DFT results

NaAgCl2 (space group P4/mmm) by PET-OMAD-S (machine-learned potential) -> G_H 13.55 GPa, VRH Young's modulus 36.70 GPa, elastic stiffness constant C11 58.77 GPa, elastic stiffness constant C12 38.08 GPa, elastic stiffness constant C13 27.96 GPa, elastic stiffness constant C33 72.52 GPa
BaCu (space group P63/mmc) by r²SCAN -> formation energy per atom -0.04 eV per atom
monoclinic ScGaAl2N4 (space group Pm), Ga-site Zn, on 1 of 4 sublattice sites by LDA+U -> M_tot per cell 0.999 Bohr magnetons, maximum atom-resolved spin moment 0.138 Bohr magnetons
tetragonal YScN2 (space group P4/mmm), (110) face, 11.8 Å thick film by PBE -> mean nearest-neighbour (NN) spacing 2.279 Å, separation of the film's two opposite outermost atomic planes 9.544 Å, shortest interatomic distance 2.159 Å
trigonal Ti3CN2 (space group P-3m1), neutral Ti-site vacancy (next to 3 C and 3 N), 24-atom cell, μ_i = μ_i(pure element) by r²SCAN (remark: doubtful: it includes the strain energy of another functional's geometry) -> formation energy E_f 5.34 eV
FeCo2Pd2 (space group C2/m) by LDA -> DOS within ~0.2 eV of E_F 0.997 states/eV per atom, spin polarization near the Fermi level -69.61 %, maximum atom-resolved spin moment 2.847 Bohr magnetons
NaSrAs (space group P-62m), (10-10) surface, 20.2 Å film by PBEsol -> surface formation energy 0.72 J/m2
monoclinic La3Al3N2O6 (space group Cm), neutral La-site vacancy (next to 1 N and 3 O), calculated in a cell of 28 atoms by PBEsol -> M_tot per cell 3 Bohr magnetons, maximum atom-resolved spin moment 0.927 Bohr magnetons
orthorhombic SnHfO4 (space group Cmmm), (100) face, 6.8 Å thick film by PBEsol -> surface formation energy 0.91 J/m2
trigonal AlBN2 (space group P3m1), N-site C (next to 1 Al and 3 B), biaxial ε_∥ = -1% on (0001), 25% C by PBEsol -> computed widest gap in the density of states around E_F 1.603 eV, computed highest occupied to lowest unoccupied eigenvalue gap 0.000 eV
Pb2ZrTiO6 (space group I4mm) by PBEsol (remark: doubtful: it includes the strain energy of another functional's geometry) -> alloy formation enthalpy from the P4mm parent compounds PbTiO3 and PbZrO3 4.147 meV per atom
trigonal AuCuSnBi (space group P3m1), (11-20) face, 4.4 Å thick film by PBE -> mean nearest-neighbour (NN) spacing 2.621 Å, separation of the film's two opposite outermost atomic planes 2.659 Å, shortest interatomic distance 2.588 Å
Mg2ZnCl6, S substituting for Cl (next to 1 Mg and 2 Zn) in a sheet, 1 in 18 by MACE-MPA-0 (machine-learned potential) -> substitution energy E_sub 2.02 eV
LiLa2FeO6 (space group R-3) by PBEsol (remark: doubtful: two programs disagree under PBEsol) -> computed widest gap in the density of states around E_F 0.617 eV, computed highest occupied to lowest unoccupied eigenvalue gap 0.617 eV
hexagonal tungsten mononitride (WN) (space group P63mc), neutral W-site vacancy, N-rich environment, 36 atoms per supercell by PET-OMat-S (machine-learned potential) -> formation energy E_f 1.89 eV
cubic indium mononitride, (110) face, 10.6 Å thick film by PET-OMAD-S (machine-learned potential) -> surface formation energy 1.45 J/m2
Mo2S3Te, two-dimensional crystal by PBEsol -> formation energy per atom -0.78 eV per atom
MgZn2S3 (space group Cm), neutral Zn vacancy (site 1 of 4), 36-atom cell by r2SCAN+D3(BJ)-ATM -> M_tot per cell 2 Bohr magnetons, maximum atom-resolved spin moment 0.313 Bohr magnetons
orthorhombic titanium(IV) oxide (TiO2) (space group Pnma), (001) face, 9.0 Å thick film by WC -> computed band gap E_g 2.62 eV; vs experiment: bulk TiO2 (phase not stated): band gap = 3.05 eV (above 800 K)
monoclinic V2PAsS6 (space group Cm) by PBE+D3(BJ) -> a-axis length 5.964 Å, lattice parameter b 10.64 Å, lattice parameter c 6.452 Å, ρ_calc 3.445 g cm⁻³, mean nearest-neighbour (NN) spacing 2.226 Å, lattice parameter β (conventional cell) 109.5 deg
rhombohedral indium gallium zinc oxide (InGaZnO4) (space group R3m), neutral Ga-on-In antisite defect, 28-atom cell, μ_i = μ_i(pure element) by WC (remark: doubtful: it includes the strain energy of another functional's geometry) -> formation energy E_f -0.35 eV
boron subarsenide (B6As), neutral B-on-As antisite defect, calculated in a cell of 28 atoms by PBE -> computed widest gap in the density of states around E_F 2.603 eV, computed highest occupied to lowest unoccupied eigenvalue gap 0.000 eV; vs experiment: undoped B6As (R-3m): band gap = 3.47 eV (0 K, photoluminescence at 8-294 K)
monoclinic WMoS2Te2 (space group Pm) by PBE+D3(BJ) -> V/N 21.3 Å³/atom
ZnSnS2 (space group R3m), sheet, 4 layers by rev-vdW-DF2 -> mean nearest-neighbour (NN) spacing 2.441 Å, thickness d from the bottommost to the topmost atom 28.05 Å, average interlayer spacing 7.762 Å
K2PtC2 (space group P-3m1), (11-20) surface, 7.8 Å film by PBE -> electron affinity 2.25 eV
orthorhombic AuCuSn2 (space group Pnnm), (001) face, 6.5 Å thick film by PBEsol (remark: doubtful: it includes the strain energy of another functional's geometry) -> surface formation energy 0.93 J/m2
ilmenite cadmium metastannate by PBE -> computed band gap E_g 1.16 eV; vs experiment: band gap = 3.07 eV (ilmenite)
In4AlAs4Sb (space group I-4) by SCAN (remark: doubtful: it includes the strain energy of another functional's geometry) -> formation energy per atom -0.34 eV per atom
rhombohedral gallium monophosphide (GaP) (space group R-3m), neutral P-site vacancy, +0.75% biaxial (0001) strain, 28-atom supercell, Ga-rich conditions by PET-OMAD-S (machine-learned potential) -> formation energy E_f 1.90 eV
graphite (carbon) (space group P63/mmc), two-dimensional crystal, 1 layer thick by rev-vdW-DF2 (remark: doubtful) -> work function φ 4.39 eV; vs experiment: C (graphene, P63/mmc): work function = 4.6 eV (monolayer)
alpha-SnO (space group P4/nmm), sheet, 1 layer by vdW-DF-C09 -> electron affinity 2.26 eV; vs experiment: SnO (P4/nmm): electron affinity = 3.8 eV (printed film about 4 nm thick, UPS)
Ti2NbCN2 (space group Immm) by SevenNet-0 (machine-learned potential) (remark: without LO-TO splitting) -> highest optical phonon frequency at Γ 551 1/cm